DFT results

Cs2KMoBr6 (Fm-3m, #225)
functional: r2SCAN
remark: without LO-TO splitting
highest phonon wavenumber at q = 0 (without LO–TO splitting): 223 1/cm

La2CaAl (P4mm, #99)
functional: HSE06
formation energy from the elements: -0.1 eV per atom

Ba2AuAs (R-3m, #166)
functional: LDA
total energy with respect to the Fm-3m structure: 106.7 meV/atom

Zr2InAl (I-4m2, #119)
functional: MACE-MPA-0 (machine-learned potential)
frequency of the lowest Γ-point optical mode (negative values denote imaginary frequencies): 81.60 1/cm

D022 Pd3In
functional: r²SCAN+rVV10
volume: 16 Å³ per atom

BaN6 (Fddd, #70), at the lattice parameters of CaN6
functional: HSE12s
calculated electronic band gap: 5.0 eV

Rb5KSOTe (P4mm)
functional: HSE06
calculated minimum direct band gap: 1.755 eV

AgTaCl6 (R-3, #148), -0.75% (0001) biaxial strain
functional: BEEF-vdW
remark: without LO-TO splitting
highest phonon wavenumber at q = 0 (without LO–TO splitting): 358 1/cm

BaSrSc2S6 (Cm, #8)
functional: WC
calculated minimum direct band gap: 2.174 eV

MgHgO2 (R-3m, #166)
functional: PBEsol
formation energy from the elements: -1.6 eV per atom

SiGe7 (P-4m2), -2% uniaxial strain along [110]
functional: GFN1-xTB (tight binding)
elastic strain energy: 2.107 meV/atom
applied uniaxial stress (σ > 0 for tension): -1.298 GPa

Ba2BiNbO6 (C2/m), +0.8% uniaxial strain along [001]
functional: AM05
calculated electronic band gap: 2.0 eV
experimental value: Ba2BiNbO6 (double perovskite, R-3): band gap = 2.8 eV (film, 300 K, UV-vis-NIR absorption)

SrCdOSe (P63mc, #186)
functional: r2SCAN
conduction-band effective mass: 0.22 m0

CdZnIn4O8 (F-43m, #216)
functional: PBEsol
conduction-band effective mass: 0.17 m0

InAlPSb (Pmm2, #25)
functional: r²SCAN0
calculated electronic band gap: 1.7 eV

H4MgCdO4 (P1)
functional: r2SCAN
remark: doubtful
harmonic mean of the directional hole effective masses: 1.263 m0